First-principles data

LiNbO₃ (LN) in R3m
functional: GW (G₀W₀@PBE)
remark: doubtful: differences from other cells or methods may come from unequal k-meshes, smearings or other settings
calculated electronic band gap: 4.39 eV
measured: LiNbO3 (trigonal, R3c): band gap 4.2 eV (single crystal)

anatase-type SnO2 in I41/amd
functional: RPBE
calculated direct band gap: 1.512 eV
measured: SnO2 (P42/mnm): band gap 3.3 eV (powder, diffuse-reflectance absorption edge)

Mg₃Ni₃As₄ in P-43m
functional: MACE-MPA-0 (machine-learned potential)
polycrystalline shear modulus in the Voigt-Reuss-Hill approximation: 21.37 GPa
isotropic Young's modulus in the Voigt–Reuss–Hill (VRH) scheme: 59.03 GPa
C11: 107.8 GPa
C12: 70.57 GPa
C44: 23.45 GPa

CoAgSi₂ in Pmc2₁
functional: MACE-MPA-0 (machine-learned potential)
remark: doubtful: it relaxed to a cell whose proportions differ from the given one's by over 8%
minimum optical phonon frequency ω_min at the Γ point (imaginary modes negative): 72.19 1/cm

MnBi2Te4, sheet
functional: r²SCAN
EA: 4.00 eV

TaNbW₂Se₈ in Cmmm
functional: LDA
volume per atom: 21.6 Å³/atom

HfSi₅N₈ in I-4
functional: rev-vdW-DF2
calculated electronic band gap: 3.50 eV

TiSSe, sheet
functional: rSCAN
near-Fermi-level density of states (DOS, window half-width ≈ 0.2 eV): 0.206 states/eV per atom

Pb6S5Se in C2/m, at 8 GPa
functional: PET-OMAD-S (machine-learned potential)
volume per atom: 23.3 Å³/atom

GeSb₂Te₄ (GST124), sheet
functional: GGA-PBE
mean nearest-neighbour distance: 2.990 Å
distance between the outermost atomic planes: 11.16 Å
a-axis lattice constant: 4.268 Å
average distance from the Sb site to its 6 nearest neighbors: 3.102 Å

IrS2 in P-3m1
functional: PBE+D3(BJ)
minimum optical phonon frequency ω_min at the Γ point (imaginary modes negative): 217.4 1/cm

HfNb3S8 in I-42m
functional: AM05
calculated electronic band gap: 0.00 eV

γ-titanium aluminide in P4/mmm
functional: PET-OMAD-S (machine-learned potential)
bulk modulus K: 107 GPa
measured: TiAl (γ, P4/mmm): bulk modulus 110 GPa (298 K)

TeSe₅ in P1, -2% [001] uniaxial strain
functional: GGA-PBEsol
remark: doubtful
relative permittivity εr (electronic contribution, averaged over directions): 30.55
polarization-averaged long-wavelength refractive index: 5.527

RbNaTa₂O₆ in P4/mmm, at the lattice parameters of KNaTa₂O₆
functional: HSE06@PBE
calculated direct band gap: 4.124 eV

Hf₃Te₄ in R-3m
functional: PBE+D3(BJ)
formation energy per atom: -0.53 eV/atom

wurtzite zinc(II) oxide in P6₃mc, +1% [11-20] uniaxial strain
functional: GGA-PBE
minimum optical phonon frequency ω_min at the Γ point (imaginary modes negative): 90.56 1/cm

cubic perovskite strontium zirconium oxide
functional: HSE06@PBE
calculated electronic band gap: 5.23 eV

MgCd₂ZnS₄ in Pmmm
functional: GGA-PBE
minimum optical phonon frequency ω_min at the Γ point (imaginary modes negative): -88.86 1/cm

Ni₆PSn₂ in P-62m
functional: MACE-MPA-0 (machine-learned potential)
minimum optical phonon frequency ω_min at the Γ point (imaginary modes negative): 89.31 1/cm

SnGeSi₄N₈ in Pm
functional: PBE+D3
remark: doubtful: it includes the strain energy of another functional's geometry
formation energy per atom: -0.75 eV/atom

Ge₂Si in Imm2
functional: PET-OMAD-S (machine-learned potential)
bulk modulus K: 71 GPa

TiVMoN₃ in P3m1
functional: GGA-PBE
near-Fermi-level density of states (DOS, window half-width ≈ 0.2 eV): 0.507 states/eV per atom

WNbMo2 in P2/m
functional: PET-OMAD-S (machine-learned potential)
remark: without LO-TO splitting
highest phonon wavenumber at q = 0 (without LO–TO splitting): 250 1/cm